When chalcopyrite CuBS2 is calculated with DFT-LDA, the calculated VBM–CBM gap is 1.63 eV. As measured, it has a band gap of 3.61 eV (powder, UV-Vis diffuse reflectance).
We ran HSE06@PBE on SnGeO2 [Cmc21] and found that its calculated VBM–CBM gap is 2.35 eV.
When tetragonal ordered CdS0.5Se0.5 [P4/nmm, no. 129] is calculated with HSE06 hybrid DFT, the calculated VBM–CBM gap is 0.57 eV.
When rhombohedral BaTiO3 (-3% uniaxial strain along [0001]) is calculated with GW (G0W0@PBEsol), the calculated VBM–CBM gap is 3.68 eV. In experiments on unstrained BaTiO3 (tetragonal, P4mm), the band gap is 3.3 eV.
When tetragonal Ba3ZrTi2O9 [P4mm, no. 99] (-1.2% uniaxial strain along [100]) is calculated with GGA-PBEsol, the calculated VBM–CBM gap is 1.83 eV.
We ran rSCAN on orthorhombic ordered Ta0.2Nb0.8N [Amm2, no. 38] and found that its calculated VBM–CBM gap is 0.00 eV.
When Ge2STe [Cm] (-1.5% biaxial strain in the (100) plane) is calculated with GGA-PBE, the calculated VBM–CBM gap is 0.39 eV.
When Na2Ti2Sb2O [I4/mmm] (+2.4% biaxial strain in the (110) plane) is calculated with DFT-LDA, the calculated VBM–CBM gap is 0.00 eV.